{"compound": "tristrontium diphosphide", "space_group": "P-3m1", "method": "PET-OMAD-S (machine-learned potential)", "remark": "without LO-TO splitting", "highest phonon wavenumber at q = 0 (without LO–TO splitting) [cm⁻¹]": 227}
{"compound": "ScMnAsO", "space_group": "P4/nmm", "system": "+1% isotropic strain within the (001) plane", "method": "r²SCAN", "remark": "without LO-TO splitting", "highest phonon wavenumber at q = 0 (without LO–TO splitting) [cm⁻¹]": 498}
{"compound": "Sr2SiGeO6", "space_group": "Fm-3m", "method": "r²SCAN", "remark": "without LO-TO splitting", "highest phonon wavenumber at q = 0 (without LO–TO splitting) [cm⁻¹]": 825}
{"compound": "LaAuO₂", "space_group": "R-3m", "system": "under an applied pressure of 12 GPa", "method": "r²SCAN", "remark": "without LO-TO splitting", "highest phonon wavenumber at q = 0 (without LO–TO splitting) [cm⁻¹]": 707}
{"compound": "Au₃Sn₆BiSb₂", "space_group": "C2/m", "method": "r²SCAN", "remark": "without LO-TO splitting", "highest phonon wavenumber at q = 0 (without LO–TO splitting) [cm⁻¹]": 124}
{"compound": "TiWPt₆", "space_group": "P-6m2", "method": "GGA-PBEsol", "remark": "without LO-TO splitting", "highest phonon wavenumber at q = 0 (without LO–TO splitting) [cm⁻¹]": 198}
{"compound": "MgZn₃Ge₄As₈", "space_group": "P1", "system": "lattice parameters set to MgZn₃Si₄As₈ values", "method": "GGA-PBEsol", "remark": "without LO-TO splitting", "highest phonon wavenumber at q = 0 (without LO–TO splitting) [cm⁻¹]": 332}
{"compound": "Y₃InS₆", "space_group": "R3", "method": "MACE-MPA-0 (machine-learned potential)", "remark": "without LO-TO splitting", "highest phonon wavenumber at q = 0 (without LO–TO splitting) [cm⁻¹]": 314}
{"compound": "Ge2STe", "space_group": "R-3m", "method": "r²SCAN", "remark": "without LO-TO splitting", "highest phonon wavenumber at q = 0 (without LO–TO splitting) [cm⁻¹]": 233}
{"compound": "Pd₂Sn₃", "space_group": "P-3m1", "system": "lattice parameters set to Pd₂Ga₃ values", "method": "GGA-PBEsol", "remark": "without LO-TO splitting", "highest phonon wavenumber at q = 0 (without LO–TO splitting) [cm⁻¹]": 275}
{"compound": "IrRhZnAl", "space_group": "F-43m", "system": "-0.8% isotropic strain within the (110) plane", "method": "GGA-PBEsol", "remark": "without LO-TO splitting", "highest phonon wavenumber at q = 0 (without LO–TO splitting) [cm⁻¹]": 328}
{"compound": "monoclinic gallium sesquisulfide", "space_group": "Cc", "system": "under an applied pressure of 8 GPa", "method": "r²SCAN", "remark": "without LO-TO splitting", "highest phonon wavenumber at q = 0 (without LO–TO splitting) [cm⁻¹]": 432, "measured": "Ga2S3 (Cc) at ambient pressure: highest zone-centre phonon = 407 cm⁻¹ (powder, Raman scattering)"}
{"compound": "AgIn3As2S2", "space_group": "P-4m2", "system": "at 4.5 GPa", "method": "GGA-PBEsol", "remark": "without LO-TO splitting", "highest phonon wavenumber at q = 0 (without LO–TO splitting) [cm⁻¹]": 306}
{"compound": "CdGa₄P₄Se", "space_group": "R3m", "method": "r²SCAN", "remark": "without LO-TO splitting", "highest phonon wavenumber at q = 0 (without LO–TO splitting) [cm⁻¹]": 375}
{"compound": "Nb₃W₂Mo", "space_group": "P2/m", "system": "uniaxial strain ε = +0.75% along [001]", "method": "PET-OMat-S (machine-learned potential)", "remark": "without LO-TO splitting", "highest phonon wavenumber at q = 0 (without LO–TO splitting) [cm⁻¹]": 231}
{"compound": "Ba₃SrZn₂Bi₂Sb₂", "space_group": "Pm", "method": "GGA-PBEsol", "remark": "without LO-TO splitting", "highest phonon wavenumber at q = 0 (without LO–TO splitting) [cm⁻¹]": 186}